Calculated properties

hybrid DFT (HSE06) predicts that Sb6TeSe3 in Pm (+3.6% biaxial strain in the (100) plane) has a calculated band gap of 0.00 eV.
TPSSh predicts that AgNCO in P2_1/m (at 4.5 GPa) has a calculated band gap of 4.00 eV.
HSE03 gives Hf3Ge2 in P4/mbm (at 2.5 GPa) a calculated band gap of 0.00 eV. In experiments on Hf3Ge2 (P4/mbm) at ambient pressure, the band gap is 0 eV (metallic, no gap).
DFT (LDA) predicts that Ti6IrPt in Pm-3 has a calculated band gap of 0.00 eV.